Simulation summary

## C₂SiTa in P6₃mc, hexagonal, neutral Si self-interstitial (Siᵢ), 32 atoms per supercell, pure elements as reference
GGA-PBEsol results
defect formation enthalpy ΔHf: 2.11 eV

## B2 KCl in Pm-3m, (110) surface, 8.1 Å film
HSE06@PBE results
E_vac − E_VBM: 6.54 eV
measured: KCl (Fm-3m): ionisation energy 8.72 eV (photoelectric threshold)

## MoNbW in Fmm2, orthorhombic, (010) slab, 11.3 Å thick layer
r²SCAN results
density of electronic states g(E) within roughly 0.2 eV on either side of the Fermi level: 0.696 states/eV per atom

## B27 BFe
GGA-PBEsol results
density of electronic states g(E) within roughly 0.2 eV on either side of the Fermi level: 0.785 states/eV per atom
near-EF spin polarization: -76.30 %
largest single-site spin moment (m_max): 1.177 μ_B
measured: ordered moment 1.1 μB (for Fe, 4 K, magnetisation)

## Li2IrIn in F-43m, neutral Ir vacancy, 32-atom cell
PW91 results
density of electronic states g(E) within roughly 0.4 eV on either side of the Fermi level: 0.345 states/eV per atom

## B1 SSr, (110) slab, 12.9 Å thick layer
PBE+D3(BJ) results
E_vac − E_VBM: 4.11 eV

## Ir₃Ni in Pm3̄m, cubic
GGA-PBEsol results
direction-averaged Drude plasma frequency: 7.207 eV
orientationally averaged ρλ figure of merit: 4.830 10⁻¹⁶ Ω m²
mixing energy relative to Ir and Ni in the Fm3̄m structure: 102.0 meV per atom
ν_VRH: 0.285
isotropic aggregate VP: 5.353 km s⁻¹
aggregate shear-wave velocity VS: 2.934 km s⁻¹

## HgMg₃O₆Zn₂ in P1, triclinic
SevenNet-l3i5+D3(BJ) (machine-learned potential) results
V/N: 12.9 Å³/atom

## MoNbS₄ in Cm, monoclinic
PBE+D3(BJ) results
formation energy per atom: -1.08 eV/atom

## Se₄SnTi in P2/m, monoclinic, 2D sheet, 4-layer stack
vdW-DF2 results
density of electronic states g(E) within roughly 0.2 eV on either side of the Fermi level: 0.340 states/eV per atom

## AsNb in I4₁md, tetragonal, (110) slab, 8.5 Å thick layer
r²SCAN results
remark: doubtful: it includes the strain energy of another functional's geometry
surface energy: 1.90 J m⁻²

## C₆Si₅Sn in R3, rhombohedral, neutral Si monovacancy (V_Si) (site 3 of 3), 24-site supercell
PBEsol0 results
remark: doubtful: the moment doesn't fit the electron count, so bands are partly filled on this k-mesh
theoretical maximum bandgap in the neighbourhood of the Fermi energy: 1.609 eV
theoretical energy separation between the highest filled and lowest empty states: 0.000 eV
total magnetization of the cell: 1.496 μ_B
largest single-site spin moment (m_max): 0.372 μ_B